{"formula": "Sc₂Ba₂O₅", "sg": "Pbam", "case": "(210) slab", "xc": "r²SCAN+rVV10", "surface energy [J/m2]": 1.12}
{"formula": "BaZr(AsO4)2", "sg": "C2/m", "xc": "HSE06", "calculated band gap [eV]": 5.74}
{"formula": "In₂Ba₃O₆", "sg": "I4/mmm", "xc": "r²SCAN with spin-orbit coupling", "spin splitting at the valence edge in r2SCAN [meV]": 0.000, "linear coefficient of the valence edge's spin splitting in r2SCAN [eV Å]": 0.00, "share of Rashba's pattern in the valence edge's spins in r2SCAN [%]": 0.00, "spin splitting at the conduction edge in r2SCAN [meV]": 0.000, "linear coefficient of the conduction edge's spin splitting in r2SCAN [eV Å]": 0.00}
{"formula": "AgCu₂Sc₃", "sg": "P4/mmm", "case": "(110) slab", "xc": "r²SCAN+rVV10", "work function [eV]": 3.67}
{"formula": "antiperovskite PbSc₃B", "case": "(100) slab", "xc": "r²SCAN+rVV10", "surface energy [J/m2]": 1.55}
{"formula": "CrFeY₂O₆", "sg": "P2₁/c", "xc": "r²SCANh", "calculated band gap [eV]": 2.91}
{"formula": "SrSe₃", "sg": "P4̄2₁m", "case": "(111) slab", "xc": "r2SCAN", "surface energy [J/m2]": 0.32}
{"formula": "calcium scandate (CaSc₂O₄)", "sg": "Pnma", "case": "pH: 7", "xc": "a Pourbaix diagram (r²SCAN, with tabulated energies of ions and oxides)", "driving force to decompose in water at pH 7 and 1.23 V [eV per atom]": 0.19, "share of its atoms other than O and H that dissolve or leave as gas at pH 7 and 1.23 V [%]": 33, "volume of the solids with oxygen that it turns into at pH 7 and 1.23 V, over its own": 0.7}